| Crystal | Space group | Case | Functional | Remark | Result | experiment |
|---|---|---|---|---|---|---|
| Sc4Sb3As | Pm-3m | - | PET-OMAD-S (machine-learned potential) | - | volume 23.4 Å³/atom | - |
| CdGa₄Bi₄Te | #160 | - | MACE-MPA-0 (machine-learned potential) | - | bulk modulus 40 GPa | - |
| 2H-Ge | - | applied [0001]–[112̄0] shear of +1.5% | DFT (r2SCAN) | - | energy relative to the unstrained cell 0.716 meV/atom; shear stress 0.670 GPa | - |
| CaZn₂SSe₂ | #119 | - | DFT (PBEsol) | without LO-TO splitting | top optical phonon 298 cm-1 | - |
| TiVPd₂Si₄ | #123 | - | LAK | - | volume 14.0 Å³/atom | - |
| BaPdGeSi₂ | #107 | - | hybrid DFT (HSE06) | - | volume 20.4 Å³/atom | - |
| Li2TaNbO6 | Imm2 | - | hybrid DFT (HSE06) | - | mean electron mass 0.56 m_e | - |
| monoclinic wolframite ScNbO₄ | - | ε_[001] = +2%, uniaxial | DFT (PBEsol) | - | energy relative to the unstrained cell 2.898 meV/atom; uniaxial stress, positive in tension 4.071 GPa | - |
| pseudocubic Si₃P₄ | #215 | (110) biaxial strain, ε = -1.5% | DFT (PBEsol) | - | volume 17.8 Å³/atom | - |
| CrSn2 | P6222 | - | DFT (r2SCAN) | not the ground state | volume 22.4 Å³/atom | CrSn2 (Fddd): volume = 19.60 Å³/atom (diffraction) |
| PbZn4Se5 | Imm2 | - | DFT (LDA) | - | hole mass (harmonic mean over directions) 0.994 m_e | - |
| Zr3InB4 | Pmmm | - | MACE-MPA-0 (machine-learned potential) | without LO-TO splitting | top optical phonon 728 cm-1 | - |
| ordered Al₀.₇₅Ga₀.₂₅As₀.₅Sb₀.₅ | #5 | - | hybrid DFT (HSE06) | - | density 4.358 g/cm³; mean distance to the nearest neighbour 2.520 Å; lattice constant a 13.21 Å; lattice constant b 5.925 Å; lattice constant c 5.926 Å; β of the conventional cell 116.6 ° | - |
| RbSiH₂ | #5 | (100) biaxial strain, ε = +2% | r²SCAN+D3(BJ)-ATM | - | lowest optical phonon at the zone centre (negative if imaginary) 57.11 cm⁻¹; mean electronic relative permittivity 3.198; long-wavelength refractive index (mean over directions) 1.788 | - |
| ZrSiC2 | P3m1 | at 5 GPa | DFT (r2SCAN) | - | lowest optical phonon at the zone centre (negative if imaginary) 175.4 cm⁻¹; mean lattice thermal conductivity at 300 K 44.57 W/(m K); lattice thermal conductivity across the c axis at 300 K 52.42 W/(m K); lattice thermal conductivity along the c axis at 300 K 28.86 W/(m K); mean lattice thermal conductivity at 300 K with a single isotope of each element 47.59 W/(m K) | - |
| MgLu2Zn | P4/mmm | on the lattice of MgLa2Zn | MACE-MPA-0 (machine-learned potential) | without LO-TO splitting | top optical phonon 140 cm-1 | - |
| hexagonal close-packed Ba | - | - | PET-OMAD-S (machine-learned potential) | - | volume 58.3 Å³/atom | Ba (Im-3m): volume = 63.44 Å³/atom (300 K, diffraction) |
| NbW3Se7Te | P3m1 | - | rVV10 | - | bulk modulus 49 GPa | - |
| Mg9CdIn2 | P-3m1 | - | DFT (LDA) | - | density of states within about 0.4 eV of the Fermi level 0.417 states/eV per atom | - |
| Ti₂PdRhZn₂In₂ | #115 | - | DFT (r2SCAN) | - | lowest optical phonon at the zone centre (negative if imaginary) -29.92 cm⁻¹ | - |
| Cu₂HgBr₂I₂ | #1 | - | TM | - | mean electron mass 0.22 m_e | - |
| AuAg₄Sn | #6 | - | AM05 | - | density of states within about 0.4 eV of the Fermi level 0.270 states/eV per atom | - |
| Ca₂Sc₂O₅ | #12 | - | DFT (r2SCAN) | - | density 3.582 g/cm³; mean distance to the nearest neighbour 2.125 Å; lattice constant a 11.18 Å; lattice constant b 3.927 Å; lattice constant c 6.481 Å; β of the conventional cell 125.4 ° | - |
| CsZn₄P₂As | #123 | - | MGGAC | - | hole mass (harmonic mean over directions) 0.411 m_e | - |
| PbSc₂RuO₆ | #146 | - | HISS | - | net moment 0.20 μB/atom | - |
| FePd2Cu | P4/mmm | +0.75% uniaxial strain along [001] | r²SCAN+rVV10 | - | density of states within about 0.2 eV of the Fermi level 0.560 states/eV per atom; mean Fermi velocity 5.182 10⁵ m/s; spin polarisation near the Fermi level -54.61 %; largest spin moment on one atom 3.344 μB; energy relative to the unstrained cell 0.105 meV/atom; uniaxial stress, positive in tension 0.437 GPa | - |
| Mg₅PdZn | #123 | - | r²SCAN+SOC | - | density of states within about 0.2 eV of the Fermi level 0.362 states/eV per atom | - |
| W₂B | #140 | - | DFT (LDA) | - | volume 11.9 Å³/atom | volume = 12.26 Å³/atom (diffraction) |
| ScZrNi2 | Fm-3m | on the lattice of ScZrRu2 | AM05 | - | net moment 0.00 μB/atom | - |
| Na₂CdSnS₄ | #82 | applied [110]–[001] shear of +1.12% | WC | - | computed band gap 1.89 eV | - |
| HfMoSi₂C₄ | #156 | - | DFT (r2SCAN) | - | volume 12.3 Å³/atom | - |
| LaPt₂AgSi₂ | #164 | - | AM05 | - | computed band gap 0.00 eV | - |